mercuric telluride in No. 194, at 4 gigapascals | HSE06 | calculated E_gap: 0.00 eV; vs lab value: HgTe (phase not stated) at ambient pressure: band gap = 0.0 eV (zero-gap material)
Zr-Ti-Bi compound Zr2TiBi in No. 63, -0.75% strain applied along the [001] axis | WC | calculated E_gap: 0.00 eV
aluminium oxybromide in No. 59 | DSH | calculated E_gap: 6.74 eV
V-Pd-Au compound V2PdAu in No. 123 | HSE06 | calculated E_gap: 0.00 eV
M-yttrium niobate, under biaxial strain of -0.75% in the (010) plane | HSE06 | calculated E_gap: 5.27 eV; vs lab value: unstrained YNbO4 (monoclinic fergusonite, C2/c): band gap = 4.55 eV (powder, UV-vis diffuse reflectance)
Mn-Ru-Li compound MnRu2Li in No. 225 | LDA (remark: not the ground state) | calculated E_gap: 0.00 eV
Ge3SiC4 in P-6m2, +2% uniaxial strain along [11-20], other dimensions held | HSE06 | calculated E_gap: 2.19 eV
Ga7AlN8 in Cm, at 6 GPa | HSE06@PBE | calculated E_gap: 3.65 eV
vanadium nickel germanide (V5NiGe4) in No. 6 | PBEsol | calculated E_gap: 0.00 eV
Ni-Cu-Ag compound Ni8CuAg in No. 83 | r2SCAN | calculated E_gap: 0.00 eV
Al3P2As in P3m1, at 4 GPa | B3PW91 | calculated E_gap: 2.43 eV
Sn3GeO8 in No. 71, under biaxial strain of -2.4% in the (001) plane | B3PW91 | calculated E_gap: 3.72 eV
Y3Sc2SiTe5 in No. 12, under biaxial strain of +1.6% in the (010) plane, other dimensions fixed | LDA | calculated E_gap: 0.00 eV
Pt3S2Se2Te2 in No. 156, +1.5% strain applied along the [11-20] axis | LAK | calculated E_gap: 0.00 eV
Mo-Pt-Co compound MoPtCo in No. 11 | r2SCAN | calculated E_gap: 0.00 eV
MoAg7 in I4/mmm | HISS (remark: not the ground state) | calculated E_gap: 0.00 eV
Li4Nb4SO7 in No. 8, under biaxial strain of +2.25% in the (001) plane | r2SCAN | calculated E_gap: 1.51 eV
KTl3I4 in Cmmm | HSE06 | calculated E_gap: 3.04 eV
C12H10N2Te2 in No. 1, at 1.5 gigapascals | r2SCAN+rVV10 | calculated E_gap: 1.72 eV
rubidium calcium chloride in No. 127 | HSE06 | calculated E_gap: 6.54 eV
Bi4Se3Te3 in No. 166 | HSE06+D3(BJ) | calculated E_gap: 0.75 eV
CCl3F3Si in No. 12, at 1 gigapascals | HSE06+D3 | calculated E_gap: 7.84 eV
Cu2ZnCdGa2S6 in No. 1, under biaxial strain of -1.2% in the (001) plane | r2SCAN | calculated E_gap: 0.84 eV
Fe-Ga-In compound FeGaIn in No. 47 | r2SCAN | calculated E_gap: 0.00 eV